Computed values

ZrN (P63/mmc), -1.5% biaxial strain in the (0001) plane by PET-OMat-S (machine-learned potential) => average volume per atom 11.9 Å³ per atom [observed: unstrained ZrN (Fm-3m): volume = 11.99 Å³/atom (diffraction)]
SnHfSi2O8 (Pm) by MACE-MPA-0 (machine-learned potential) => average volume per atom 10.2 Å³ per atom
In₅P₂As₃ (Imm2) by r²SCAN => D_calc 5.218 g/cm³, nearest-neighbor distance averaged over all atoms 2.588 Å, unit-cell edge length a 4.265 Å, b-axis length 21.32 Å, c-axis lattice parameter 6.027 Å, In-site bond length averaged over the 4 nearest neighbours 2.611 Å
InGa2ScN4 (P3m1), +1% uniaxial strain along [0001] by PBEsol (remark: doubtful) => mean high-frequency relative permittivity 6.811
CuInF₄ (Cmmm), shear strain of +1.8% between the [010] and [100] directions by PBE+U => largest atomic spin magnetic moment 0.132 Bohr magnetons
CdZnS₂ (P3m1) by Stillinger-Weber (force field) => average volume per atom 22.2 Å³ per atom
W₄S₃Se₅ (P3m1), (0001) biaxial strain, ε = +1.5% by PBE+D3(BJ) => average volume per atom 19.3 Å³ per atom
NbWMo₂ (Pm), (001) biaxial strain, ε = -1.5% by PBE => longest center-to-vertex distance in the Nb coordination polyhedron 2.819 Å, strain perpendicular to the (001) plane 1.614 %
cubic LaGaO₃ by PBEsol => unit-cell edge length a 3.868 Å, D_calc 7.365 g/cm³, nearest-neighbor distance averaged over all atoms 2.094 Å, d_min(Ga–first shell) 1.934 Å, longest center-to-vertex distance in the Ga coordination polyhedron 1.934 Å [observed: LaGaO3 (perovskite, Pnma): density = 7.208 g/cm³ (from unit-cell volume)]
Ba2BiNbO6 (Amm2) by MACE-MPA-0 (machine-learned potential) (remark: without LO-TO splitting) => highest-frequency Γ mode without LO–TO splitting 705 cm-1
ZrSnS₂Se₂ (C2) by PBE => unit-cell edge length a 8.662 Å, b-axis length 10.54 Å, c-axis lattice parameter 6.085 Å, D_calc 3.602 g/cm³, nearest-neighbor distance averaged over all atoms 2.467 Å, lattice angle β of the conventional cell 134.2 degrees
α-cristobalite GeO₂ (P4₁2₁2), +1% [110] uniaxial strain by PBEsol => calculated lowest direct bandgap 3.374 eV [observed: unstrained GeO2 (rutile, P42/mnm): band gap = 4.6 eV]
HgBiO2 (P4mm) by PBE+D3(BJ) => average volume per atom 17.9 Å³ per atom
Al₂TeSe (R3m) by MACE-MPA-0+D3(BJ) (machine-learned potential) (remark: without LO-TO splitting) => highest-frequency Γ mode without LO–TO splitting 403 cm-1
CsCl-type CoSi (Pm-3m) by SCAN => magnetic moment per atom 0.46 μ_B/atom
BaSrTi2O6 (Cm) by r²SCAN => calculated E_g 2.47 eV [observed: Ba0.5Sr0.5TiO3 (alloy, Pm-3m): optical gap = 3.2 eV (film, spin-coated at 8000 rpm on Si, annealed at 850 C, Tauc plot from reflectance)]